Calculated properties

Calculations on rock-salt stannous selenide (biaxially strained by +0.75% in the (001) plane) with rev-vdW-DF2 yield a volume per atom of 27.7 Å³ per atom. Experimentally, unstrained SnSe (Fm-3m) has a volume of 27.27 Å³/atom (diffraction).
Calculations on silicon ditelluride (SiTe2) (I-42d, tetragonal) with GLLB-SC yield an average electron effective mass of 0.39 m0.
Calculations on Al3AsP2 (P3m1) with PET-OMat-S (machine-learned potential) (remark: without LO-TO splitting) yield a highest phonon wavenumber at q = 0 (without LO–TO splitting) of 427 1/cm.
Calculations on 1T-platinum disulphide (biaxially strained by -1.2% in the (0001) plane) with rev-vdW-DF2 yield a strain perpendicular to the (0001) plane of 2.704 %.
With DFT-PBE, we obtain for BaSeO4 (F-43m) a calculated band-gap energy of 3.14 eV.
With DFT-PBE, we obtain for an isolated sheet of bismuth tellurium chloride (BiTeCl) (uniaxially strained by -0.8% along a shortest lattice vector) (remark: doubtful) an ionization potential of 5.76 eV.
With DFT-r2SCAN, we obtain for delafossite CuAlO2 (R-3m) (-0.8% biaxial strain in the (0001) plane) a volume per atom of 9.8 Å³ per atom. When unstrained CuAlO2 (R-3m) is measured, the volume is 10.04 Å³/atom (diffraction).
Calculations on rock-salt titanium(III) nitride (+3% [001] uniaxial strain, lateral dimensions fixed) with GFN1-xTB (tight binding) yield a min. optical phonon freq. at Γ (imag. as negative) of 214.8 1/cm.
Calculations on Tm4MgHgS8 (F-43m, cubic) with MACE-MPA-0 (machine-learned potential) (remark: without LO-TO splitting) yield a highest phonon wavenumber at q = 0 (without LO–TO splitting) of 320 1/cm.
Calculations on R8 elemental silicon (R-3, rhombohedral) with SevenNet-0 (machine-learned potential) yield a min. optical phonon freq. at Γ (imag. as negative) of 105.7 1/cm.
Calculations on rhombohedral bismuth iron oxide (biaxially strained by -1.5% in the (0001) plane) with RPBE (remark: not the ground state) yield a net magnetic moment μ of 0.76 μ_B/atom. In experiments on BiFeO3 (perovskite), the saturation moment per atom is 0.01 μB (in a saturating field, 5 K, weak ferromagnetism of canted antiferromagnet, epitaxial film, SQUID magnetometry).
With DFT-PBEsol, we obtain for SnSi4Ge11 (Pm, monoclinic) (+2% (010) biaxial strain, out-of-plane dimension fixed) an E(ε) − E(0) of 9.585 meV per atom and an average in-plane normal stress (+ tensile, − compressive) of 3.261 GPa.
With DFT-PBE, we obtain for InAgSi2O6 (I-42m, tetragonal) a volume per atom of 9.5 Å³ per atom.
Calculations on wurtzite boron nitride (biaxially strained by +1.6% in the (10-10) plane) with DFT-PBEsol yield a min. optical phonon freq. at Γ (imag. as negative) of 464.2 1/cm and an ε∞ (isotropic average) of 4.681. As measured, unstrained BN (phase not stated) has an electronic permittivity of 4.5 (optical dielectric constant).
With DFT-PBE, we obtain for rock-salt caesium bromide (Fm-3m, cubic) a formation enthalpy of -2.10 eV per atom. As measured, CsBr (Pm-3m) has a formation enthalpy of -405.8 kJ/mol (298.15 K, evaluated thermochemical data).
With EAM (force field), we obtain for AuCu6 (R-3m, rhombohedral) (-1.5% uniaxial strain parallel to [0001]) an E(ε) − E(0) of 1.522 meV per atom and a stress along the uniaxial loading direction (positive for tension) of -2.526 GPa.
Calculations on GaFeO3 (R3c, rhombohedral) (keeping the InFeO3 lattice) with DFT-PBEsol yield a net magnetic moment μ of 1.00 μ_B/atom. Experiment gives unstrained GaFeO3 (orthorhombic Pc2_1n, Pna21) a saturation moment per atom of 0.09 μB (ceramic, 5 K, vibrating sample magnetometry).
With HSEsol, we obtain for an isolated sheet of indium monoiodide (InI) (isotropic in-plane strain of +0.8%) a calculated minimum direct energy gap of 2.547 eV.
With r2SCAN+D3(BJ), we obtain for Al2SeS (R3m) a harmonic average of the effective mass of holes over crystal directions of 0.595 m0.
Calculations on ScPb2SbO6 (Fm-3m) with AM05 yield a min. optical phonon freq. at Γ (imag. as negative) of -153.0 1/cm.
Calculations on TaNbC2 (Pmm2) (on the lattice of TaNbN2) with DFT-PBEsol yield an electronic DOS in a window of about ±0.2 eV centered on the Fermi energy of 0.720 states/eV per atom.
With DFT-PBE, we obtain for SnGe4SeTe4 (Cm) (+1% biaxial strain in the (010) plane) a calculated minimum direct energy gap of 0.556 eV.
With DFT (LDA), we obtain for Sn4C3Ge (P3m1, trigonal) an electronic DOS in a window of about ±0.2 eV centered on the Fermi energy of 0.243 states/eV per atom.
Calculations on L12 TiCo3 (Pm-3m, cubic) with PET-OMat-S (machine-learned potential) yield an incompressibility of 177 GPa.